crystal, space group, theory, remark, result, experimental value
millerite (NiS), R3m, optB88-vdW, -, net magnetic moment μ 0.00 μB/atom, -
KEuGeS4, P21, r2SCAN+rVV10, without LO-TO splitting, maximum zone-center phonon frequency (no LO-TO splitting) 408 cm^-1, -
orthorhombic potassium cyanide, Pmmn, vdW-DF2, -, compression modulus 18 GPa, "KCN (NaCl type, Fm-3m): bulk modulus 14.3 GPa"
orthorhombic NiYSi3, Cmmm, BEEF-vdW, -, longitudinal elastic wave velocity 7.07 km/s; transverse sound velocity 4.27 km/s; Debye temperature 552 K, "Debye temperature 466 K (orthorhombic Cmmm, single crystal, calorimetric, thermal relaxation calorimetry)"
orthorhombic perovskite samarium scandate, -, MS2, -, C33 298 GPa; C44 87.0 GPa; C66 104 GPa, -
double perovskite strontium aluminum niobate, -, HSE06, -, static dielectric constant κ 26.9, "static permittivity 18.7 (polycrystal, 90 K, capacitance bridge)"
L12 Pt3Co, -, OFR2, -, orientation-averaged shear modulus G 100 GPa; E_iso 266 GPa; isotropic Poisson's ratio 0.324; C11 355 GPa; C12 201 GPa; C13 201 GPa, "C11 297 GPa (L12 ordered (Cu3Au type), single crystal, 300 K, inelastic neutron scattering)"
tetragonal hafnium germanate, I4_1/a, AM05, -, lattice parameter a 4.848 Å; lattice constant c 10.484 Å, "a = 4.849 Å (scheelite, X-ray diffraction)"
FeAl2O4, Fd-3m, LAK, -, C33 277 GPa; C44 123 GPa; C66 123 GPa, "C44 133.5 GPa (single crystal, MHz ultrasonics)"
monoclinic In2Na2GeS6, Cc, HSE06+D3, -, formation energy per atom -0.89 eV atom⁻¹, -
orthorhombic ordered GaSn0.5Ge0.5S3, Fdd2, vdW-DF3-opt2, -, lattice parameter a 7.212 Å; unit-cell parameter b 45.097 Å; lattice constant c 11.615 Å, "a = 7.229, b = 45.366, c = 11.607 Å (298 K, diffraction, on the paper's own axes)"
rhombohedral InNaSe2, R-3m, PBE0, -, formation energy per atom -0.94 eV atom⁻¹, -
α-Sr3(PO4)2, R-3m, revPBE, -, lattice parameter a 5.520 Å; lattice constant c 20.273 Å, "a = 5.378, c = 19.754 Å (diffraction)"
GdAgGe, P-62m, optB88-vdW, -, formation energy per atom -0.66 eV atom⁻¹, -
ZrSiO4, I41/amd, r2SCAN0, -, formation energy per atom -3.51 eV atom⁻¹, "formation enthalpy -2023.8 kJ/mol (zircon, 298 K)"
corundum-type Ta2Mg4O9, P-3c1, LDA, -, electronic contribution to the dielectric constant 3.87, -